Within mBEEF, Nb2CS2 in R-3m (+1.6% uniaxial strain along [11-20]) is found to have a density of states within about 0.2 eV of the Fermi level of 0.314 states/eV per atom. Within HSE06, As$_{4}$SSc$_{5}$ in I4/mmm is found to have a formation energy of -1.71 eV per atom. Cu$_{2}$LaLiNi$_{2}$ in P-3m1 (biaxially strained by -1% in the (10-10) plane) was studied in N12, where its volume equals 15.3 Å³ per atom. H3GaNF3 in Aem2 (+0.75% biaxial strain in the (010) plane) was studied in r²SCAN, where its volume equals 9.0 Å³ per atom. In experiments on unstrained H3GaNF3 (Aem2), the volume is 9.14 Å³/atom (diffraction).